Calculated properties

Ag3Ga5 (Amm2)
functional: PET-OMat-S (machine-learned potential)
Hill shear modulus: 7.47 GPa
E_Hill: 21.46 GPa
Poisson's ratio (Hill): 0.436
longitudinal wave speed cL in a polycrystal: 2.932 km/s
polycrystalline transverse sound velocity: 0.984 km/s
Debye characteristic temperature from elastic data: 127.0 K

ZnSe (P4/nmm)
functional: PBE+D3(BJ)
crystal density: 5.567 g/cc
⟨dNN⟩: 2.519 angstrom
a-axis length: 4.072 angstrom
c: 5.192 angstrom
shortest Zn nearest-neighbor distance: 2.519 angstrom
measured: ZnSe (F-43m): density 5.27 g/cm³ (Irtran 4)

PbCdBr4, freestanding sheet
functional: GLLB-SC
calculated VBM–CBM gap: 4.73 eV

Al3Sb2Bi (I-4m2)
functional: PET-OMat-S (machine-learned potential)
bulk modulus B0: 45 GPa

ordered Hf0.5Ti0.5O2 (P21/c)
functional: PBEsol+U
energy relative to the P4/mmm phase: -129.6 meV atom⁻¹

Mg2TiGeO6 (R3), keeping the Mg2SnGeO6 lattice
functional: B3LYP+D3(BJ)
calculated lowest direct bandgap: 4.935 eV

HfZr2SiO8 (I-42m), keeping the HfZr2TiO8 lattice
functional: DFT-PBEsol
reciprocal of the direction-averaged inverse hole effective mass: 2.026 m_0

CuTaO3 (Cmcm)
functional: hybrid DFT (HSE06)
calculated VBM–CBM gap: 3.01 eV
measured: CuTaO3 (R-3c): band gap 2.23 eV (powder, diffuse reflectance)

fluorite-type NiSi2, -2.4% [001] uniaxial strain
functional: LAK
volume per atom: 13.2 A^3/atom
measured: unstrained NiSi2 (Fm-3m): volume 13.17 Å³/atom (diffraction)

Ge2SbAlTe5 (P3m1)
functional: DFT (r2SCAN)
remark: doubtful: it includes the strain energy of another functional's geometry
formation energy per atom: -0.14 eV per atom

vacancy-ordered double perovskite Cs2PtCl6 (Fm-3m), -0.75% biaxial strain in the (001) plane
functional: DFT-PBEsol
calculated VBM–CBM gap: 1.92 eV
measured: unstrained Cs2PtCl6 (Fm-3m): optical gap 2.16 eV (powder)

tetragonal Cs2AgF4
functional: DFT-PBE
formation energy per atom: -2.08 eV per atom

cubic perovskite YAlO3, at 10 gigapascals
functional: DFT (LDA)
volume per atom: 9.3 A^3/atom
measured: YAlO3 (P63/mmc) at ambient pressure: volume 12.34 Å³/atom (diffraction)

CoNiAl2 (P4/mmm), -2.4% equibiaxial strain in (110)
functional: SevenNet-0 (machine-learned potential)
volume per atom: 11.7 A^3/atom

Cd8SSe7 (Pm)
functional: DFT-PBE
electron effective mass m*: 0.08 m_0

Pb2ZrSnO6 (R3m), at 2.5 GPa
functional: DFT (LDA)
electron effective mass m*: 0.33 m_0

Hf3V2Te10 (P-3m1)
functional: PBE+D3(BJ)
volume per atom: 26.4 A^3/atom

Hf2Ti3Mo3N8 (Pm), +1.5% [001] uniaxial strain
functional: DFT-PBE
maximum first-shell N–neighbour separation r_max: 2.642 angstrom
average transverse strain: -0.307 %

rhombohedral Ba2BiTaO6, +2% [0001] uniaxial strain
functional: optB88-vdW
electron effective mass m*: 0.47 m_0

GaBP2 (P-4m2)
functional: DFT-PBEsol
remark: without LO-TO splitting
highest optical phonon frequency at Γ: 675 1/cm

Fe7W (Im-3m), +0.75% shear strain between [110] and [001]
functional: MACE-MPA-0 (machine-learned potential)
E(ε) − E(0): 0.263 meV atom⁻¹
tangential stress: 0.920 GPa

GeZnO2 (P3m1), keeping the CdZnO2 lattice
functional: DFT (LDA)
reciprocal of the direction-averaged inverse hole effective mass: 1.202 m_0

Sn3Ge2Si (P3m1)
functional: MACE-MPA-0 (machine-learned potential)
formation energy per atom: 0.10 eV per atom

YSc2BN4 (I-4m2)
functional: DFT-PBEsol
formation energy per atom: -0.96 eV per atom